WMoO6 (#38) by vdW-DF-C09 → average volume per atom 12.1 Å^3/atom
TaNb (#221) by r²SCAN → average volume per atom 18.1 Å^3/atom
CaZrCd4Sb4 (#10) by RPBE → ΔH_f -0.21 eV/atom
FeSi-type RuSi (#198) by GGA-PBE → calculated bandgap energy 0.23 eV [experiment: band gap 0.26 eV (electrical transport)]
ThCr2Si2-type BaRu2As2 (#139) by r²SCAN (remark: doubtful: it includes the strain energy of another functional's geometry) → ΔH_f -0.82 eV/atom
LaYS3 (#156), -0.5% uniaxial strain along [11-20] by MACE-MPA-0+D3(BJ) (machine-learned potential) (remark: without LO-TO splitting) → ω_max(Γ) 287 1/cm
CrPO2S2 (#65) by GGA-PBE → ΔH_f -0.78 eV/atom
Sn5Si3 (#215) by MACE-MPA-0 (machine-learned potential) → ΔH_f 0.14 eV/atom